Calculated properties

- BeCaKBr5 in C2/c, no. 15: HSE06 hybrid DFT computed minimum direct energy gap 5.89 eV, computed E_g (with SOC) 5.77 eV, computed smallest same-k valence-to-conduction gap with SOC 5.77 eV
- MnHgSe2 in P3m1, no. 156: HSE06 hybrid DFT computed minimum direct energy gap 0.38 eV
- ZnAg2SiTe4 in I-4, no. 82: HSE06 hybrid DFT computed minimum direct energy gap 1.56 eV, computed E_g (with SOC) 1.35 eV, computed smallest same-k valence-to-conduction gap with SOC 1.35 eV
- Cd3Cs2F8 in C2/m, no. 12: r2SCAN meta-GGA computed minimum direct energy gap 4.64 eV
- Ag2TeCl6 in R-3, no. 148: HSE06 hybrid DFT computed minimum direct energy gap 3.56 eV, computed E_g (with SOC) 3.14 eV, computed smallest same-k valence-to-conduction gap with SOC 3.30 eV
- Sr5Te4S in I4/mmm: HSE06 hybrid DFT computed minimum direct energy gap 2.48 eV, computed E_g (with SOC) 2.14 eV, computed smallest same-k valence-to-conduction gap with SOC 2.18 eV
- CuAgP2S6 in C2/c, no. 15: HSE06 hybrid DFT computed minimum direct energy gap 2.67 eV, computed E_g (with SOC) 2.65 eV
- bismuth tantalate in I41/a, no. 88: HSE06 hybrid DFT computed minimum direct energy gap 4.80 eV, computed E_g (with SOC) 3.93 eV, computed smallest same-k valence-to-conduction gap with SOC 4.15 eV [expt.: BiTaO4 (P-1): band gap 2.77 eV (powder, UV-visible diffuse reflectance); BiTaO4 (phase not stated): band gap 2.7 eV]
- SrCaS2 in R-3m: GW (G₀W₀@r2SCAN) computed minimum direct energy gap 5.06 eV, QP weight at the VBM 0.78, quasiparticle renormalization factor Z at the CBM 0.82, computed E_g (with SOC) 4.32 eV, computed smallest same-k valence-to-conduction gap with SOC 5.03 eV
- NpUBaS6 in P-31c, no. 163: HSE06 hybrid DFT computed minimum direct energy gap 2.18 eV
- Rb2GeTeSe2 in C2/m: HSE06 hybrid DFT computed minimum direct energy gap 2.11 eV, computed E_g (with SOC) 1.87 eV, computed smallest same-k valence-to-conduction gap with SOC 1.97 eV
- UAc2Cs2Se6 in C2/m, no. 12: HSE06 hybrid DFT computed minimum direct energy gap 2.58 eV